crystal & space group & system & lab value & functional & remark & V/N [Å3/atom] \\
\hline
ZrGa2-type TiAl$_{2}$ & - & - & volume 16.09 Å³/atom (diffraction) & r2SCAN-L & - & 15.6 \\
AgTlInAlF$_{6}$ & No. 216 & - & - & DFT-r2SCAN & - & 15.3 \\
LaNiO2 & P4/mmm & -1.6% biaxial strain in the (001) plane & - & DFT-r2SCAN & doubtful & 12.9 \\
NiAs-type SnCu & No. 194 & - & volume 19.33 Å³/atom (diffraction) & PET-MAD-S 1.6 (machine-learned potential) & - & 18.7 \\
In$_{4}$PAs$_{2}$Sb & No. 115 & - & - & DFT-HSE06 & - & 29.3 \\
TaRuIrCu & Pmmm & - & - & DFT-PBEsol & - & 14.0 \\
K$_{2}$Pb$_{2}$S$_{3}$ & No. 12 & - & - & PET-MAD-S 1.6+D3(BJ) (machine-learned potential) & - & 31.0 \\
Sr2Cd4AlInSi2 & C2 & at 1.5 GPa & - & DFT-PBEsol & - & 22.5 \\
ordered CdSe$_{0.4}$Te$_{0.6}$ & No. 119 & - & - & Stillinger-Weber (force field) & - & 31.4 \\
Pt$_{3}$Ag$_{2}$ & No. 164 & - & - & DFT-r2SCAN & - & 15.9 \\
Pb$_{3}$SnS$_{4}$ & No. 166 & at 8 gigapascals & - & PBEsol0+SOC & - & 22.4 \\
Hf4NiCu & P4/mmm & - & - & SevenNet-0 (machine-learned potential) & - & 18.5 \\
VMoIrCu & No. 47 & - & - & DFT-r2SCAN & - & 13.5 \\
Hf$_{3}$InN$_{4}$ & No. 221 & - & - & DFT (LDA) & - & 11.4 \\
monoclinic Al$_4$GaInP$_2$Sb$_4$ & Cm & - & - & DFT-r2SCAN & - & 27.0 \\
InAuNiSn & No. 156 & - & - & DFT-r2SCAN & - & 19.5 \\